Calculations on Mo4SiO8 (space group F-43m) with r²SCANh yield a volume of 10.7 Å³/atom.
With r²SCAN+U, we obtain for YTiO3 (space group P21) a volume of 13.0 Å³/atom. Measurements on YTiO3 (Pnma) find a volume of 11.55 Å³/atom (293 K, diffraction).
Calculations on NaLi2NiBe2Ga4As4 (space group R-3m) with PBEsol yield a volume of 17.0 Å³/atom.
Calculations on Cu2HgSiS4 (space group I-4) with HSE06 yield a volume of 19.6 Å³/atom.
With r2SCAN, we obtain for PbDyBi3Si3O13 (space group P-3) a volume of 13.7 Å³/atom.
Calculations on Y8Pt8O27 (space group Cm) with r2SCAN yield a volume of 12.2 Å³/atom.
Calculations on Li4Ba3As4 (space group Immm) with r2SCAN yield a volume of 24.4 Å³/atom.
With r²SCAN+U, we obtain for Co4SiO8 (space group F-43m) a volume of 9.3 Å³/atom.
Calculations on SrThAs2 (space group R-3m) with r²SCAN+rVV10 yield a volume of 29.3 Å³/atom.
Calculations on Ba2Se7O16 (space group P1) with r2SCAN yield a volume of 18.3 Å³/atom.
With optB88-vdW, we obtain for Mo4P3Te2 (space group R3m) a volume of 18.2 Å³/atom.
Calculations on GeSb4Se4 (space group P-3m1) with rev-vdW-DF2 yield a volume of 27.1 Å³/atom.
With r²SCAN+rVV10, we obtain for TlBa2PbO6 (space group Pmna) a volume of 15.6 Å³/atom.
Calculations on NaGaSe2 (space group I4/mcm) with r²SCAN+rVV10 yield a volume of 22.6 Å³/atom.
Calculations on LuSi3O (space group P-3m1) with r²SCAN+rVV10 yield a volume of 17.6 Å³/atom.
With r2SCAN, we obtain for Y5Bi3O12 (space group I213) a volume of 15.7 Å³/atom.
Calculations on SnP (space group I4/mmm) with r2SCAN yield a volume of 23.3 Å³/atom.
With r2SCAN, we obtain for BaI2 (space group Fm-3m) a volume of 48.1 Å³/atom. As measured, BaI2 (Pnma) has a volume of 42.18 Å³/atom (diffraction).
With r2SCAN, we obtain for Hf2CoCuSn2 (space group P-4m2) a volume of 19.0 Å³/atom.
Calculations on SrIn4O6 (space group Cmcm) with r2SCAN yield a volume of 14.4 Å³/atom.
Calculations on Fe4NiPt (space group P3m1) with r2SCAN yield a volume of 12.6 Å³/atom.
Calculations on Ti3SiN2 (space group P63/mmc) with r2SCAN yield a volume of 11.3 Å³/atom.
With r2SCAN, we obtain for Cs4Mg3Br2Cl8 (space group Cmce) a volume of 31.2 Å³/atom.
With r2SCAN, we obtain for NiGe (space group P4/nmm) a volume of 13.0 Å³/atom. As measured, NiGe (Pnma) has a volume of 13.40 Å³/atom (diffraction).